Simulation summary

Compound  Space group  Case  Functional  Result  experiment
CdPbF6  R-3  +1.5% biaxial strain in the (0001) plane  r2SCAN  calculated smallest direct gap 3.062 eV  -
K2NiF4-type dibarium stannate  -  -1.6% biaxial strain in the (001) plane  r2SCAN+rVV10  calculated smallest direct gap 3.888 eV  -
B3P2Sb  Imm2  at 6 GPa  r2SCANh  calculated smallest direct gap 1.418 eV  -
NaF2  C2/m  -  HSEsol  calculated smallest direct gap 2.292 eV  -
NaLaTe2  R-3m  -  r2SCAN+rVV10  calculated smallest direct gap 2.498 eV  -
Ba2TlInBr5Cl  P1  on the lattice of Sr2TlInBr5Cl  MGGAC  calculated smallest direct gap 3.678 eV  -
ordered Mg0.75Zn0.25O  Pmmm  -2% uniaxial strain along [010]  DD-RSH-CAM  calculated smallest direct gap 7.212 eV  -
ordered Sc0.5Ga0.5N  R3m  -  r2SCAN+SOC  calculated smallest direct gap 2.582 eV  -
YGaO2S  P4mm  on the lattice of YAlO2S  HSE06  calculated smallest direct gap 3.768 eV  -
Ag2SiS3  P2_1/c  -  HSE06  calculated smallest direct gap 2.792 eV  -
BaAg2GeSSe3  P1  +2% uniaxial strain along [100], other dimensions held  HSE06  calculated smallest direct gap 1.456 eV; energy relative to the unstrained cell 1.900 meV/atom; uniaxial stress, positive in tension 1.115 GPa  -
MgCdZnO3  P-3m1  -1% uniaxial strain along [0001]  PBEsol  calculated smallest direct gap 1.123 eV  -
calcium hexafluoroplumbate(IV)  Fm-3m  at 2 GPa  HSE06  calculated smallest direct gap 6.170 eV  -
PbAs2O6  P-31m  -  WC  calculated smallest direct gap 2.522 eV  -
BaSrBeAs2  Cmc2_1  -  HSE06  calculated smallest direct gap 0.914 eV  -
LiSnBr3  P2_1/m  +1.12% shear strain between [100] and [010]  HSE06  calculated smallest direct gap 3.524 eV  -
ferroelectric orthorhombic zirconium(IV) oxide  -  -  PBEsol  calculated smallest direct gap 3.970 eV  ZrO2 (monoclinic, P21/c): smallest direct gap = 5.3 eV (electron energy loss spectroscopy)
ordered Mg0.25Zn0.75Se0.75Te0.25  P3m1  -1% biaxial strain in the (11-20) plane  MS1  calculated smallest direct gap 0.882 eV  -
LaInOSe2  Aem2  -  HSE06  calculated smallest direct gap 1.977 eV  -
zinc monosulfide  P6_3mc  +2% biaxial strain in the (0001) plane  HSE06  calculated smallest direct gap 3.142 eV  unstrained ZnS (sphalerite, F-43m): band gap = 3.54 eV (298 K)
chalcopyrite beryllium silicon nitride  -  at 7.5 GPa  r2SCAN  calculated smallest direct gap 4.216 eV  -
ordered As2Se1.5Te1.5  Cm  -3% biaxial strain in the (100) plane  HSE06+D3(BJ)  calculated smallest direct gap 0.871 eV  -
open-framework elemental silicon (Si24)  -  +2.25% shear strain between [010] and [001]  RS-DDH  calculated smallest direct gap 1.014 eV  unstrained Si (Cmcm): smallest direct gap = 1.51 eV (single crystal, optical absorption)
InAl5P6  C222  on the lattice of InAl5As6  PBEsol  calculated smallest direct gap 1.698 eV  -
CsAuS3  C2/c  -  r2SCAN  calculated smallest direct gap 2.327 eV  -
RbSrSb  P4/nmm  -  DD-RSH-CAM  calculated smallest direct gap 2.098 eV  -
SrPb5Se6  C2/m  -  HSE06  calculated smallest direct gap 1.388 eV  -
SrZrSO6  P312  +3.6% shear strain between [11-20] and [0001]  PBEsol  calculated smallest direct gap 2.368 eV  -
Sc2AlF9  P-3m1  -0.8% biaxial strain in the (0001) plane  DD-r2SCANH  calculated smallest direct gap 13.56 eV  -
Cs2SnH6  P-3m1  -  r2SCAN  calculated smallest direct gap 2.122 eV  -
WMoO6  R3m  -  ωB97X  calculated smallest direct gap 8.848 eV  -
CdZn6S7  R3m  -  LDA  calculated smallest direct gap 1.395 eV  -